First-principles data

indium vanadate-V, H-on-O substitution (H_O) (4-fold site), 1 of 32 replaced by mBEEF -> net spin magnetic moment per cell 0.999 μ_B, largest on-site spin moment 0.989 μ_B
orthorhombic Sc₇Co₂Se₂ in No. 44, vanadium-on-Sc substitution (next to 3 Se), 1 of 21 replaced by DFT-HSE06 -> mean density of states in a window of roughly ±0.4 eV centred on E_F 0.400 states/eV per atom, spin polarization near E_F -1.92 %, net spin magnetic moment per cell 0.339 μ_B, largest on-site spin moment 2.627 μ_B
trigonal Ta₂Nb₃V₂N₇ in No. 156 by TM -> E_form -1.24 eV/atom
monoclinic AgSeF₅ in No. 9 by DFT-HSE06 -> calculated largest gap near E_F 5.227 eV, calculated HOMO-LUMO gap 5.227 eV
ferroelectric lithium niobate in No. 161 by SevenNet-0+D3(BJ) (machine-learned potential) -> average volume per atom 10.8 Å^3/atom [lab value: volume 10.62 Å³/atom (293 K, diffraction)]
Mg4Pd5Bi4 in R3m by r2SCAN+SOC -> mean density of states in a window of roughly ±0.4 eV centred on E_F 0.351 states/eV per atom
B2 CoAl in Pm-3m, Ni substituting for Co, 1 in 16 by optB88-vdW (remark: doubtful: it includes the strain energy of another functional's geometry) -> substitution energy E_sub 0.06 eV
tetragonal Hf₅In in No. 123 by r2SCAN+SOC (remark: doubtful: it includes the strain energy of another functional's geometry) -> E_form -0.07 eV/atom